We ran r2SCAN, at 300 K with vibrations on SnCu₃ in P6₃/mmc and found that its r2SCAN volume at 300 K including vibrational effects is 14.30 Å³ per atom. Measurements on SnCu3 (Cmcm) find a volume of 14.29 Å³/atom (293 K, diffraction).